ordered HgTe0.75S0.25 in P-43m | LDA | atomic volume 31 Å³/atom
Sc2SnGeSb2Te8 in C222 | PBEsol | atomic volume 30 Å³/atom
InGaTe5 in I-4 | vdW-DF-C09 | atomic volume 32 Å³/atom
Ge | PBEsol | atomic volume 23 Å³/atom [experimental value: volume = 22.64 Å³/atom (298 K, diffraction)]
ScAl2BiO6 in R3 | PBEsol | atomic volume 10 Å³/atom
Sn2Sb2Te5 in Cm | PBEsol | atomic volume 32 Å³/atom
alpha-Na2MoO4 | PET-OMat-S (machine-learned potential) | atomic volume 14 Å³/atom [experimental value: volume = 13.50 Å³/atom (298 K, diffraction)]
Al6P3SbAs2 in Pm | GFN1-xTB (tight binding) | atomic volume 22 Å³/atom
W2MoReS8 in Pmm2 | GFN1-xTB (tight binding) (remark: doubtful: it relaxed to a cell whose proportions differ from the given one's by over 8%) | atomic volume 17 Å³/atom
ordered Hf0.5Ti0.5O2 in C2 | MACE-MPA-0+D3(BJ) (machine-learned potential) | atomic volume 13 Å³/atom
CeLaAl2Si2 in Imm2 | PET-OMat-S (machine-learned potential) | atomic volume 22 Å³/atom
Fe4Co in R-3m | EAM (force field) | atomic volume 12 Å³/atom
fluorite-type CoSi2 in Fm-3m | PBEsol | atomic volume 12 Å³/atom [experimental value: volume = 12.87 Å³/atom (diffraction)]
δ-Ni2Al3 | PBE | atomic volume 14 Å³/atom
SnCa3Hf4O12 in Im-3 | PBEsol | atomic volume 13 Å³/atom
TiPdSi in F-43m | PBEsol | atomic volume 16 Å³/atom